Calculated properties

SrCa$_3$Sn$_4$O$_{12}$ (strontium calcium tin oxide) [Pm], In$_\text{Sn}$ (site 2 of 2), site fraction 1/8; TPSS (remark: doubtful: it includes the strain energy of another functional's geometry); substitution energy E$_{sub}$ 2.82 eV
chalcopyrite zinc silicon phosphide [I$\bar{4}$2d], Se$_\text{Si}$, site fraction 1/8; SCAN+rVV10 (remark: doubtful: it includes the strain energy of another functional's geometry); substitution energy E$_{sub}$ 3.26 eV
HgS$_3$Se$_3$Zn$_5$ [Pmm2], neutral V$_\text{Se}$ (site 2 of 3), 24-site supercell; HSEsol+SOC; theoretical largest energy gap near the Fermi level 1.549 eV; theoretical HOMO-LUMO energy gap ΔE$_{HL}$ 1.549 eV
BeCdO$_2$ (beryllium cadmium oxide) [I$\bar{4}$2d], (110) face, 6.5-Å-thick slab; PBEsol; E$_{surf}$ 1.03 J/m^2
Cd2HgS2Te [I-4m2], P substituting for Te, 1 in 5; r2SCAN+D3(BJ); theoretical largest energy gap near the Fermi level 0.454 eV; theoretical HOMO-LUMO energy gap ΔE$_{HL}$ 0.000 eV
silver aluminium sulfide [P3m1], Te$_\text{S}$ (4-fold site), dopant: Te, 12.5%; HSE06; unit-cell parameter a 3.597 Å; lattice constant c 6.955 Å; mean distance between the dopant and its 4 nearest neighbours 2.633 Å; relative change in mean atomic volume 5.969 %
intermetallic Au$_9$Sn [C2/m], (010) face, 6.2-Å-thick slab; PBEsol; E$_{surf}$ 1.04 J/m^2
SrMg2Pt [R3m], In substituting for Mg (site 2 of 2), 25% In; rev-vdW-DF2; density of states N(E) averaged over approximately E$_F$ ± 0.4 eV 0.523 states/eV per atom
intermetallic VCrPd$_6$ [P4/mmm], neutral Cr$_\text{Pd}$ (next to 4 Cr and 8 Pd), 32-atom simulation cell, with respect to the elemental phases; SevenNet-0 (machine-learned potential); defect formation energy 0.76 eV
MnFeHfSi2 [I-4m2], neutral C interstitial, 25-atom cell; PBEsol; density of states N(E) averaged over approximately E$_F$ ± 0.4 eV 0.745 states/eV per atom; spin polarisation in the vicinity of the Fermi level -35.52 %; net spin magnetic moment per cell 11.46 μ_B; largest atomic spin magnetic moment 1.825 μ_B
stannite-type CuInS$_4$Zn$_2$, (100) face, 8.1-Å-thick slab; r2SCAN+D3(BJ)-ATM+SOC (remark: doubtful: it includes the strain energy of another functional's geometry); E$_{surf}$ 1.20 J/m^2
intermetallic Mn$_4$FePtNi$_4$ [P4/m]; HSE06 (remark: doubtful: it includes the strain energy of another functional's geometry); formation enthalpy -0.36 eV per atom
CaY$_2$Te$_3$ (calcium yttrium telluride) [P$\bar{3}$m1]; PBEsol; density of states N(E) averaged over approximately E$_F$ ± 0.2 eV 0.386 states/eV per atom; arithmetic mean of the Voigt and Reuss shear moduli 24.14 GPa; Young's modulus (Voigt–Reuss–Hill average) 63.35 GPa; C$_{11}$ 86.90 GPa; C$_{12}$ 35.88 GPa; C$_{13}$ 45.62 GPa
lead squarate [I4$_1$/amd], neutral V$_\text{C}$ (3-fold site), 36-site supercell; HSE06; theoretical largest energy gap near the Fermi level 2.982 eV; theoretical HOMO-LUMO energy gap ΔE$_{HL}$ 2.982 eV; net spin magnetic moment per cell 2 μ_B; largest atomic spin magnetic moment 0.695 μ_B
TaSn$_2$Pt$_2$Se$_{10}$ (tantalum tin platinum selenide) [P$\bar{3}$m1], neutral Ta$_\text{Pt}$, 45-atom simulation cell, with respect to the elemental phases; r2SCAN+D3(BJ); defect formation energy -0.41 eV
B2 YRh [Pm-3m]; OFR2; V/N 19.5 Å3/atom; vs measured: volume 19.77 Å³/atom (diffraction)
La$_4$FeNiO$_8$ (lanthanum iron nickel oxide) [C2/m]; HSE06; largest atomic spin magnetic moment 3.536 μ_B
zinc diarsenide [P2$_1$/c], (001) face, 11.7-Å-thick slab; HSE06; theoretical band gap E$_g$ 0.73 eV; vs measured: bulk ZnAs2 (monoclinic, P21/c): band gap 1.05 eV (exciton optical spectroscopy)
Mg2ZnO3 [P4/mmm], Bi substituting for Zn, 1 in 8; LDA (remark: doubtful: it includes the strain energy of another functional's geometry); substitution energy E$_{sub}$ 5.83 eV
CoNbGe$_2$ (cobalt niobium germanide) [P4/nmm]; BEEF-vdW (remark: doubtful: it includes the strain energy of another functional's geometry); formation enthalpy -0.26 eV per atom
HfFeNiSi$_2$ (hafnium iron nickel silicide) [I$\bar{4}$m2], (100) face, 3.7-Å-thick slab; HISS (remark: doubtful: it includes the strain energy of another functional's geometry); E$_{surf}$ 2.43 J/m^2
C$_2$Ge$_3$Si$_3$Sn$_2$ [I$\bar{4}$m2]; MACE-MPA-0 (machine-learned potential) (remark: doubtful: it relaxed to a cell whose proportions differ from the given one's by over 8%); V/N 18.8 Å3/atom
CMo$_2$Si$_2$Y [P4/mmm], Ga$_\text{Si}$, site fraction 1/16; r2SCAN+SOC (remark: doubtful: it includes the strain energy of another functional's geometry); substitution energy E$_{sub}$ 0.26 eV
AgSnMnTe$_3$ (silver tin manganese telluride) [P2$_1$/m], (010) face, 8.1-Å-thick slab; HISS; WF 5.33 eV
intermetallic Mg$_2$HfIn [P4/mmm], neutral In$_\text{Mg}$, 32-atom simulation cell, with respect to the elemental phases; MACE-MPA-0 (machine-learned potential); defect formation energy -0.31 eV
Pb$_4$CdS$_5$ (lead cadmium sulfide) [Immm], (100) face, 6.1-Å-thick slab; rev-vdW-DF2; WF 4.55 eV
Al$_5$As$_5$In$_2$P$_2$ [Cm], Pb$_\text{In}$ (next to 4 As), site fraction 1/6; r2SCAN; unit-cell parameter a 17.69 Å; lattice parameter b 4.053 Å; lattice constant c 10.00 Å; mean distance between the dopant and its 4 nearest neighbours 2.756 Å; relative change in mean atomic volume 0.916 %
Heusler NbNi$_2$Sn, (110) face, 6.5-Å-thick slab; HSE12s (remark: doubtful: it includes the strain energy of another functional's geometry); E$_{surf}$ 1.89 J/m^2
BaPd2Au [R-3m], (11-20) surface, 6.9 Å film; HSE06; density of states N(E) averaged over approximately E$_F$ ± 0.2 eV 0.261 states/eV per atom
Ru5Pt [P-6m2]; r2SCAN+SOC; density of states N(E) averaged over approximately E$_F$ ± 0.2 eV 0.886 states/eV per atom
InGaLu2O6 [C2/m]; LAK (remark: doubtful: it includes the strain energy of another functional's geometry); ΔH$_{mix}$ relative to GaLuO$_3$ (Cmcm) and InLuO$_3$ (Cmcm) 12.25 meV per atom
Pd2CuAl4 [P4/mmm], In substituting for Al, 1 in 16; r2SCAN+SOC; density of states N(E) averaged over approximately E$_F$ ± 0.4 eV 0.288 states/eV per atom